First-principles data

Measurements on unstrained PtCoO2 (delafossite 3R, R-3m) find a band gap of 0 eV (metallic, no gap). We ran hybrid DFT (HSE06) on PtCoO2 (space group R-3m) (+4.5% shear strain between [1-100] and [11-20]) and found that its calculated electronic band gap is 0.00 eV.
When monoclinic Ca3AlGa2Si2NbO14 (space group C2) is calculated with DFT (PBEsol), the calculated electronic band gap is 3.77 eV.
We ran PBEsol+DMFT on fct FePt (+3% axial strain along [100] at fixed cross-section) and found that its calculated electronic band gap is 0.00 eV.
When tetragonal titanium tantalum tungsten nitride Ti2TaWN4 (space group I4/mmm) is calculated with HISS+SOC, the calculated electronic band gap is 0.00 eV.
We ran DFT (LDA) on tetragonal sodium silver indium sulfide NaAgIn2S4 (space group I-4) and found that its calculated electronic band gap is 0.98 eV.
When SiGe7 (space group P-4m2) is calculated with hybrid DFT (HSE06), the calculated electronic band gap is 0.81 eV.
We ran hybrid DFT (HSE06) on cubic AgTeF6 (space group Fm-3m) and found that its calculated electronic band gap is 0.00 eV.
When monoclinic In6Al2P5As3 (space group Cm) is calculated with hybrid DFT (HSE06), the calculated electronic band gap is 1.43 eV.